compound & symmetry & system & theory & remark & calculated band gap [eV] & experimental value \\
\hline
Ba$_{2}$ZrPbO$_{6}$ & P4/mmm & - & GGA-PBE & - & 0.18 & - \\
ZrSiC2 & P3m1 & - & GGA-PBE & - & 0.00 & - \\
1T-TiS$_{2}$ & P$\bar{3}$m1 & - & r²SCAN & - & 0.20 & band gap 0.2 eV (approximate, degenerate semiconductor) \\
CsHgIBr$_{2}$ & P4/mmm & - & HSE & - & 0.00 & - \\
Mo$_{4}$S$_{3}$Se$_{2}$Te$_{3}$ & P3m1 & - & PBE+D3(BJ) & doubtful: the gap is so narrow that the bands may be crossed or inverted & 0.07 & - \\
SnO$_{2}$ & - & freestanding sheet & PBE+D3(BJ) & - & 2.63 & - \\
GeSi$_{3}$O$_{8}$ & P2/m & - & GGA-PBEsol & - & 3.48 & - \\
SnTe & Pnma & - & DFT-LDA & - & 0.25 & SnTe (phase not stated): band gap 0.3 eV (8e+20 carriers per cm³, 4.2 K, p-type, tunnelling) \\
InCu$_{7}$O$_{4}$ & C2/m & +2.25% (001) biaxial strain & GGA-PBE & - & 0.45 & - \\
Ge$_{3}$Si$_{2}$C & Imm2 & - & GGA-PBEsol & - & 0.00 & - \\
Ga2TeSe & P3m1 & +0.8% biaxial strain in the (0001) plane & HSE06@PBE & - & 0.79 & GaTe0.5Se0.5 (alloy, monoclinic, C2/m): band gap 1.8 eV (nanostructure, photoluminescence) \\
BaTiO$_{2}$Te & I4mm & - & HSE03 & - & 0.00 & - \\
gamma-TiCu & P4/nmm & - & optB88-vdW & - & 0.00 & - \\
Ga3PAs2 & Imm2 & +1.12% shear strain between [010] and [100] & HSE06@PBE & - & 1.70 & - \\
C14 TiMn$_{2}$ & - & -1% (0001) biaxial strain & revPBE & - & 0.00 & - \\
AsGa$_{4}$AlN$_{6}$ & P3m1 & - & HSE06@PBE & - & 0.75 & - \\
WMoS$_{4}$ & - & freestanding sheet & HSEsol & - & 2.23 & - \\
In$_{3}$GaTe$_{2}$Se$_{2}$ & - & freestanding sheet, +1% in-plane uniaxial strain perpendicular to the shortest lattice vector & HSE & - & 2.06 & - \\
HgZn3S2Se2 & P3m1 & - & HSE06@PBE & - & 0.96 & - \\
MoSe$_{2}$ & - & freestanding sheet, +2.4% in-plane uniaxial strain perpendicular to the shortest lattice vector & rSCAN & - & 1.42 & - \\
Mg$_{3}$Cd$_{2}$O$_{5}$ & Immm & +1% (001) biaxial strain & GGA-PBEsol & - & 1.37 & - \\
HfVO$_{4}$ & P$\bar{4}$m2 & - & DFT-LDA & - & 0.00 & - \\
Cu2TlSe2 & I4/mmm & -1.2% biaxial strain in the (100) plane & LDA (VWN) & - & 0.00 & - \\
NiO8Cl2 & - & sheet & HSEsol & - & 5.35 & - \\